Simulation summary

With DFT (PBEsol), we obtain for Sr3CaMg2 (P4/mmm, tetragonal) a ρ(300 K) of 32.9 μΩ-cm.

With WC, we obtain for BaCu2O2 (I41/amd) (at 3 GPa) a cell volume per atom of 15.4 A^3/atom. In experiments on BaCu2O2 (I41/amd) at ambient pressure, the volume is 16.48 Å³/atom (diffraction).